DFT results

r²SCAN gives MgCdSTe (space group P3m1) a volume of 29.1 A^3/atom.

PBEsol predicts that Cd4Hg2Se2TeS3 (space group C2) (at a pressure of 6 GPa) has a volume of 25.1 A^3/atom.

In the lab, unstrained MnFe2Si (Fm-3m) shows a volume of 10.92 Å³/atom (diffraction). AM05 predicts that Heusler MnFe2Si (+0.75% uniaxial strain parallel to [001]) has a volume of 10.5 A^3/atom.

In experiments on AgAlSe2 (I-42d), the volume is 23.83 Å³/atom (diffraction). PBEsol predicts that chalcopyrite AgAlSe2 has a volume of 24.1 A^3/atom.

HSE06+D3(BJ) gives zirconium telluride (ZrTe2) (space group R-3m) ((0001) biaxial strain, ε = -1%) a volume of 28.6 A^3/atom.

PBEsol gives gallium scandium indium nitride (GaScIn2N4) (space group Cm) ((100) biaxial strain, ε = +2%) a volume of 11.8 A^3/atom.

PBEsol gives Zn3S2Te (space group I-4m2) (-1.5% uniaxial strain parallel to [001]) a volume of 21.8 A^3/atom.

PBEsol gives BaCu2GeSe4 (space group I222) a volume of 24.8 A^3/atom.

In the lab, ScPt2Sn (Fm-3m) shows a volume of 17.28 Å³/atom (diffraction). TM gives ScPt2Sn intermetallic (space group P63/mmc) a volume of 18.4 A^3/atom.

r2SCAN+rVV10 gives Zr2TiAu intermetallic (space group P4/mmm) a volume of 19.8 A^3/atom.

HISS predicts that thallium copper sulfide (TlCu3S2) (space group C2/m) has a volume of 18.5 A^3/atom.

r²SCAN predicts that BaSrZn4 intermetallic (space group P6/mmm) has a volume of 26.5 A^3/atom.